Simulation summary

We ran evGW0@r²SCAN on C2H12F6N2Si (#15) and found that its calculated band gap is 11.73 eV.
When C6Br6 (P21/c) (+0.75% biaxial strain in the (100) plane) is calculated with HSE06+D3, the calculated band gap is 3.63 eV.
When RaAgSH (P4/nmm) is calculated with PBEsol, the calculated band gap is 1.38 eV.
We ran PBEsol on Mg2In3 (R-3m) (-4.5% biaxial strain in the (11-20) plane, other dimensions held) and found that its calculated band gap is 0.00 eV.
When BiTaS4 (bismuth tantalum sulfide) (#52) is calculated with PBEsol (remark: doubtful: the gap is so narrow that the bands may be crossed or inverted), the calculated band gap is 0.08 eV.
We ran MS-B86bl on CaCdNb4O12 (calcium cadmium niobium oxide) (#12) (-1% [010] uniaxial strain) and found that its calculated band gap is 3.58 eV.
When C4H20B4Br2N2O6 (P-1) (at 3 GPa) is calculated with r²SCAN+D3(BJ), the calculated band gap is 4.00 eV.
When ordered Sr0.25Ba0.75Au (#156) is calculated with LAK, the calculated band gap is 0.00 eV.
When Al2 Co2 Cu1 Ir1 Mn2 (#42) is calculated with vdW-DF2, the calculated band gap is 0.00 eV.
When Nb3Mo3PbGe (niobium molybdenum lead germanide) (#146) (+2% [0001] uniaxial strain) is calculated with HSEsol+SOC, the calculated band gap is 0.00 eV.
When ZrNi2Cu3 (P6/mmm) is calculated with HSE06, the calculated band gap is 0.00 eV.
When Cu2MnGaSe4 (copper manganese gallium selenide) (#121) is calculated with PBEsol, the calculated band gap is 0.00 eV.
We ran r²SCAN+rVV10 on TiCo2Ge (titanium cobalt germanide) (#221) and found that its calculated band gap is 0.00 eV.
We ran HSE06 on Cd6SnSiNF (F-43m) (on the lattice of Ca6SnSiNF) and found that its calculated band gap is 0.00 eV.
When Mg4S2SeTe (P3m1) (+1% biaxial strain in the (0001) plane) is calculated with GW (G0W0@PBE), the calculated band gap is 2.86 eV.
We ran LDA on Br2 Pd1 S6 (#2) and found that its calculated band gap is 0.82 eV.
When ordered Mg0.1Hg0.1Zn0.8Se0.6Te0.4 (#5) is calculated with r²SCANh, the calculated band gap is 1.76 eV.
When the Co-Ni-Fe compound Co5Ni3Fe2 (#38) is calculated with HSE06, the calculated band gap is 0.00 eV.
When Sr2FeZnO6 (strontium iron zinc oxide) (#225) is calculated with HSE06, the calculated band gap is 0.00 eV.
We ran HSE06 on LaMn7O12 (lanthanum manganese oxide) (#204) (pressure: 2 GPa) and found that its calculated band gap is 0.00 eV.
We ran HSE06+D3 on TiSn3SSe7 (P3m1) and found that its calculated band gap is 0.76 eV.
We ran PBEsol+DMFT on Mn2PdAu3 (Cmmm) and found that its calculated band gap is 0.00 eV.
We ran PBEsol on PbIn2SnO6 (lead indium tin oxide) (#148) (pressure: 1.5 GPa) and found that its calculated band gap is 1.68 eV.
When NbAs2 (niobium arsenide) (#12) is calculated with LC-ωPBE, the calculated band gap is 2.70 eV. Experiment gives it a band gap of 0 eV (a metal, no gap).